DFT results

Within PBE, a (100) slab of Fe3Co2Pd [#65] (film thickness 6.0 Å) is found to have an electron work function of 4.73 eV.

TaNb2CN2 [#71] was studied in PET-OMAD-S (machine-learned potential), where its formation energy equals -1.03 eV/atom.

Within r2SCAN, a (100) slab of Na2TeO3 [#28] (film thickness 15.9 Å) is found to have a VBM depth below vacuum of 4.24 eV.

In experiments on Ti (P63/mmc), the work function is 4.1 eV (approximate value, photoelectric threshold). A (10-10) slab of alpha-Ti (film thickness 20.1 Å) was studied in PBEsol, where its electron work function equals 3.97 eV.

Within LDA, the point defect Cu_Al (q = 0) (next to 3 Al, 3 Cu, 1 Ir and 4 Mo) in Mo3IrCuAl3 [#156] (32-atom simulation cell, with respect to the elemental phases) (remark: doubtful: it includes the strain energy of another functional's geometry) is found to have an E_f of 1.03 eV.

When ZrO2 (tetragonal, P42/nmc) is measured, the mean surface energy is 0.9 J/m² (powder, nanostructure, surface enthalpy, nanocrystalline, area from XRD crystallite size, oxide melt solution calorimetry). A (100) slab of tetragonal ZrO2 (film thickness 7.2 Å) was studied in PBE, where its E_surf equals 0.87 J m-2.

Within SevenNet-l3i5 (machine-learned potential), a (010) slab of Ru2CoNi3Al6 [#65] (film thickness 6.2 Å) is found to have an E_surf of 1.66 J m-2.

The (010) surface of PtGe2 [Pnnm] (15.7 Å film) was studied in rSCAN, where its average DOS within approximately ±0.2 eV of the Fermi level equals 0.423 states/eV per atom.

Within PBE+D3(BJ), a neutral C-on-Se antisite in MgPbCSe [R3m] (28-atom cell, from the pure elements) (remark: doubtful: it includes the strain energy of another functional's geometry) is found to have an E_f of 3.31 eV.

TiNi2AuZn2 [#99] was studied in PBE, where its cell parameter a equals 2.956 Å, its unit cell dimension c equals 9.531 Å, its density ρ equals 9.829 g/cm³, its average distance from each atom to its closest neighbor equals 2.570 Å and its minimum nearest-neighbour distance equals 2.511 Å.

Within PBE+D3(BJ), AgAl [#166] is found to have a calculated E_gap of 0.00 eV.

Within PBE, MgCrO4 [#63] is found to have a calculated largest spacing between adjacent energy levels near the Fermi level of 2.327 eV and a calculated HOMO-LUMO gap of 2.327 eV.

The point defect Al_Ga (q = 0) in In2GaAlN4 [#156] (32-atom simulation cell, with respect to the elemental phases) was studied in PBE, where its E_f equals -1.72 eV.

When NbIrSi (Pnma) is measured, the volume is 14.76 Å³/atom (diffraction). NbIrSi [#62] was studied in PBEsol, where its average volume per atom equals 14.6 Å3/atom.

Within PBE, a sheet of WMoO4 [Cm] (2 layers) is found to have a VBM depth below vacuum of 6.38 eV.

Within PBEsol, the point defect Mo_Ta (q = 0) (next to 6 N) in Mo2Ta2CN3 [#156] (32-atom simulation cell, with respect to the elemental phases) (remark: doubtful: it includes the strain energy of another functional's geometry) is found to have an E_f of 1.05 eV.